First-principles data

[PBEsol] Ti-Fe-Ir compound TiFe₄Ir (F4̄3m): lattice constant a = 6.579 Å, mass per unit volume = 10.81 g cm⁻³, mean nearest-neighbour distance = 2.456 Å, shortest Ir–neighbor distance in the first coordination shell = 2.728 Å, longest Ir–X distance (X = first-shell neighbor) = 2.849 Å
[HSE06] LiNbO3-type ZnGeO3 (R3c), at 3 GPa: lattice constant a = 5.000 Å, unit cell dimension c = 12.98 Å, mass per unit volume = 6.593 g cm⁻³, mean nearest-neighbour distance = 1.885 Å, shortest Zn–neighbor distance in the first coordination shell = 1.976 Å, longest Zn–X distance (X = first-shell neighbor) = 1.976 Å
[HSE06] CaAg₂S₂ (calcium silver sulfide) (P3̄m1), at 10 GPa: lattice constant a = 4.047 Å, unit cell dimension c = 6.520 Å, mass per unit volume = 5.744 g cm⁻³, mean nearest-neighbour distance = 2.579 Å, shortest Ca–neighbor distance in the first coordination shell = 2.749 Å, longest Ca–X distance (X = first-shell neighbor) = 2.749 Å
[r2SCAN+D3(BJ)] C4 F12 O5 Sb2 (C2/c), at 1 GPa: lattice constant a = 12.17 Å, lattice parameter b = 13.31 Å, unit cell dimension c = 8.798 Å, mass per unit volume = 3.347 g cm⁻³, mean nearest-neighbour distance = 1.519 Å, shortest C–neighbor distance in the first coordination shell = 1.252 Å
[r2SCAN] Mg₃Y₂O₆ (magnesium yttrium oxide) (R3m): lattice constant a = 3.544 Å, unit cell dimension c = 41.37 Å, mass per unit volume = 3.839 g cm⁻³, mean nearest-neighbour distance = 2.019 Å
[r2SCAN+D3(BJ)] C20H20F6O4PS12 (P-1), +1.5% uniaxial strain along [010]: lattice constant a = 5.692 Å, lattice parameter b = 9.024 Å, unit cell dimension c = 15.81 Å, mass per unit volume = 1.913 g cm⁻³, mean nearest-neighbour distance = 1.326 Å, shortest H–neighbor distance in the first coordination shell = 1.085 Å; vs expt.: C20H20F6O4PS12 (P-1): a = 5.781, b = 9.22, c = 15.784 Å (single crystal, 293 K, single-crystal X-ray diffraction, on the paper's own axes)
[PBEsol] ZnLuAlSe₄ (zinc lutetium aluminum selenide) (I4̄), at 2 GPa: lattice constant a = 6.434 Å, unit cell dimension c = 7.540 Å, mass per unit volume = 6.206 g cm⁻³, mean nearest-neighbour distance = 2.446 Å, shortest Se–neighbor distance in the first coordination shell = 2.385 Å, longest Se–X distance (X = first-shell neighbor) = 2.797 Å
[HSE06] Lu₆WO₁₂ (lutetium tungsten oxide) (R3̄): lattice constant a = 9.648 Å, unit cell dimension c = 9.172 Å, mass per unit volume = 9.605 g cm⁻³, mean nearest-neighbour distance = 2.070 Å; vs expt.: a = 9.618, c = 9.145 Å
[r2SCAN+rVV10] C7 Ge5 Si2 (R3m): lattice constant a = 2.890 Å, unit cell dimension c = 69.26 Å, mass per unit volume = 5.005 g cm⁻³, mean nearest-neighbour distance = 1.881 Å
[PBEsol] NbMnAs (P-62m) (remark: not the ground state; doubtful: the cell's symmetry or starting geometry may have kept it from a lower structure): lattice constant a = 6.441 Å, unit cell dimension c = 3.526 Å, mass per unit volume = 8.761 g cm⁻³, mean nearest-neighbour distance = 2.487 Å
[r2SCAN] Hf-Ta-Co compound Hf₂TaCo₉ (R3̄m), +2.25% biaxial strain in the (0001) plane: lattice constant a = 4.785 Å, unit cell dimension c = 22.85 Å, mass per unit volume = 11.75 g cm⁻³, mean nearest-neighbour distance = 2.426 Å, shortest Ta–neighbor distance in the first coordination shell = 2.762 Å, longest Ta–X distance (X = first-shell neighbor) = 3.131 Å
[r2SCAN] NbWGe2Si2 (C2/m), at 2.5 GPa: lattice constant a = 8.732 Å, lattice parameter b = 3.282 Å, unit cell dimension c = 6.583 Å, mass per unit volume = 9.066 g cm⁻³, mean nearest-neighbour distance = 2.658 Å, shortest Nb–neighbor distance in the first coordination shell = 2.711 Å
[r2SCAN+rVV10] AgSnGaF₆ (silver tin gallium fluoride) (P3), +1.5% biaxial strain in the (0001) plane: lattice constant a = 5.645 Å, unit cell dimension c = 4.300 Å, mass per unit volume = 5.743 g cm⁻³, mean nearest-neighbour distance = 2.030 Å, shortest Sn–neighbor distance in the first coordination shell = 2.375 Å, longest Sn–X distance (X = first-shell neighbor) = 2.482 Å
[r2SCAN] LuCu₂Si (lutetium copper silicide) (Cmcm), -1% biaxial strain in the (100) plane: lattice constant a = 3.968 Å, lattice parameter b = 9.691 Å, unit cell dimension c = 6.366 Å, mass per unit volume = 8.958 g cm⁻³, mean nearest-neighbour distance = 2.534 Å, shortest Lu–neighbor distance in the first coordination shell = 2.786 Å
[r2SCAN] Y-Co-In compound YCoIn₅ (P4/mmm), +1.6% uniaxial strain along [001]: lattice constant a = 4.530 Å, unit cell dimension c = 7.574 Å, mass per unit volume = 7.712 g cm⁻³, mean nearest-neighbour distance = 2.836 Å, shortest Y–neighbor distance in the first coordination shell = 3.204 Å, longest Y–X distance (X = first-shell neighbor) = 3.256 Å; vs expt.: unstrained YCoIn5 (P4/mmm): a = 4.551, c = 7.433 Å
[r2SCAN] Sc₂TlInSe₄ (scandium thallium indium selenide) (P2/m): lattice constant a = 6.829 Å, lattice parameter b = 3.942 Å, unit cell dimension c = 8.011 Å, mass per unit volume = 5.822 g cm⁻³, mean nearest-neighbour distance = 2.859 Å, β (conventional cell) = 106.5 degrees
[HSE06] BaSnF₆ (barium tin fluoride) (Fm3̄m), +0.8% biaxial strain in the (111) plane: lattice constant a = 9.130 Å, mass per unit volume = 3.231 g cm⁻³, mean nearest-neighbour distance = 2.053 Å, shortest Sn–neighbor distance in the first coordination shell = 1.976 Å, longest Sn–X distance (X = first-shell neighbor) = 1.976 Å, strain component in the direction normal to (111) = -1.270 %
[HSE06] Sr₃HfMn₂O₉ (strontium hafnium manganese oxide) (P3̄m1): lattice constant a = 5.487 Å, unit cell dimension c = 6.755 Å, mass per unit volume = 6.554 g cm⁻³, mean nearest-neighbour distance = 2.056 Å
[HSE06] Fr₃YLu₂S₆ (francium yttrium lutetium sulfide) (C2/m), at 2 GPa: lattice constant a = 6.930 Å, lattice parameter b = 12.00 Å, unit cell dimension c = 8.381 Å, mass per unit volume = 6.443 g cm⁻³, mean nearest-neighbour distance = 2.899 Å, shortest Y–neighbor distance in the first coordination shell = 2.746 Å
[r2SCAN+rVV10] Cl4 H2 Si2 (P2₁/c), +1.5% uniaxial strain along [001]: lattice constant a = 6.977 Å, lattice parameter b = 6.420 Å, unit cell dimension c = 8.429 Å, mass per unit volume = 1.828 g cm⁻³, mean nearest-neighbour distance = 1.763 Å, shortest H–neighbor distance in the first coordination shell = 1.475 Å
[r2SCAN] Ca2PdRh3Ge2P2 (C2): lattice constant a = 5.788 Å, lattice parameter b = 10.11 Å, unit cell dimension c = 5.797 Å, mass per unit volume = 6.879 g cm⁻³, mean nearest-neighbour distance = 2.535 Å, β (conventional cell) = 90.39 degrees
[r2SCAN] HfNbCoSi₂ (hafnium niobium cobalt silicide) (C2/m), +3% biaxial strain in the (010) plane: lattice constant a = 9.912 Å, lattice parameter b = 3.704 Å, unit cell dimension c = 9.466 Å, mass per unit volume = 8.479 g cm⁻³, mean nearest-neighbour distance = 2.419 Å, shortest Si–neighbor distance in the first coordination shell = 2.203 Å
[r2SCAN] Nb-Co-Ni-Ag compound NbCo₃NiAg (R3m): lattice constant a = 4.700 Å, unit cell dimension c = 12.00 Å, mass per unit volume = 9.469 g cm⁻³, mean nearest-neighbour distance = 2.485 Å, shortest Ni–neighbor distance in the first coordination shell = 2.408 Å, longest Ni–X distance (X = first-shell neighbor) = 2.425 Å
[PBEsol] AgAlTe₂ (silver aluminum telluride) (I4̄2d): lattice constant a = 6.284 Å, unit cell dimension c = 12.12 Å, mass per unit volume = 5.414 g cm⁻³, mean nearest-neighbour distance = 2.662 Å; vs expt.: a = 6.309, c = 11.85 Å (chalcopyrite, 298 K)